[LAK] hexagonal Al5W in P6322, no. 182: average volume per atom = 15 A^3/atom
[r2SCAN] tetragonal HgAs2 in I4122, no. 98: average volume per atom = 26 A^3/atom
[PBE] CuPt-ordered AlGaAs2: average volume per atom = 24 A^3/atom
[MACE-MPA-0 (machine-learned potential)] orthorhombic Ni2BaAsP in Cmmm, no. 65, 1:1 superlattice: average volume per atom = 19 A^3/atom
[PBEsol] orthorhombic calcium diantimonide in Cmcm, no. 63: average volume per atom = 27 A^3/atom
[vdW-DF-cx] NiPdGe2 in P21/m, 1 + 1 superlattice: average volume per atom = 15 A^3/atom
[MACE-MPA-0 (machine-learned potential)] InGa2N2Sb in Imm2: average volume per atom = 17 A^3/atom
[PET-OMAD-S (machine-learned potential)] RbKCl2 in P4/mmm, 2 + 2 superlattice: average volume per atom = 28 A^3/atom
[PET-OMAD-S (machine-learned potential)] TiHfS4 in Cmmm: average volume per atom = 20 A^3/atom
[PET-OMAD-S (machine-learned potential)] cubic CsPbBr3 in Pm-3m: average volume per atom = 41 A^3/atom; vs observed: volume 40.45 Å³/atom (diffraction)
[PBE] orthorhombic AuPt in Cmmm, no. 65, 3:3 superlattice: average volume per atom = 17 A^3/atom
[rVV10] orthorhombic Pb2SSe in Pmn21, no. 31: average volume per atom = 29 A^3/atom
[PBEsol] trigonal La2Br3Cl3 in P-3, no. 147, 2:2 superlattice: average volume per atom = 28 A^3/atom
[PET-OMat-S (machine-learned potential)] FeNiB2 in Amm2: average volume per atom = 8 A^3/atom
[PBEsol] tetragonal ZnHgSiSe4 in I-4, no. 82: average volume per atom = 24 A^3/atom
[PW91] hexagonal WZrN2 in P-6m2, no. 187: average volume per atom = 13 A^3/atom
[PBE] monoclinic SnGeTe2 in Cm, no. 8: average volume per atom = 31 A^3/atom
[PET-OMat-S (machine-learned potential)] cubic Mo2NbW in Fm-3m, no. 225: average volume per atom = 16 A^3/atom
[PBE+D3] monoclinic CdCaCl4 in C2/m, no. 12: average volume per atom = 26 A^3/atom
[PBEsol] NiAs-type nickel bismuthide in P63/mmc, no. 194: average volume per atom = 19 A^3/atom
[PBEsol] tetragonal CoNi4 in I4/m, no. 87: average volume per atom = 10 A^3/atom
[MACE-MPA-0 (machine-learned potential)] hexagonal GaTi2 in P63/mmc, no. 194: average volume per atom = 16 A^3/atom; vs observed: volume 16.15 Å³/atom (diffraction)
[PBE+D3(BJ)] hexagonal MoNbSe2S2 in P-6m2, no. 187, 2:2 superlattice: average volume per atom = 19 A^3/atom
[SevenNet-0 (machine-learned potential)] tetragonal yttrium oxide chloride in P4/nmm, no. 129: average volume per atom = 17 A^3/atom; vs observed: volume 16.75 Å³/atom (diffraction)
[PET-MAD-S 1.6 (machine-learned potential)] hexagonal PbSnTa2S4 in P-6m2, no. 187, 2:2 superlattice: average volume per atom = 22 A^3/atom
[LDA] trigonal HfSSe in P3m1, no. 156: average volume per atom = 22 A^3/atom
[PBE] monoclinic Ni2PtFe in P2/m, no. 10: average volume per atom = 13 A^3/atom
[PBE] tetragonal AlCuCoMn in P4mm, no. 99 (remark: not the ground state): average volume per atom = 13 A^3/atom
[PET-OMAD-S (machine-learned potential)] chalcopyrite silver aluminum diselenide: average volume per atom = 24 A^3/atom; vs observed: volume 23.83 Å³/atom (diffraction)
[PET-OMAD-S (machine-learned potential)] NaLiAs2Se4 in Cm, 1 + 1 superlattice: average volume per atom = 22 A^3/atom
[PBE] trigonal NiCoAsP in P3m1, no. 156, 1:1 superlattice: average volume per atom = 13 A^3/atom
[SevenNet-0 (machine-learned potential)] Al2PBr in Pmn21: average volume per atom = 27 A^3/atom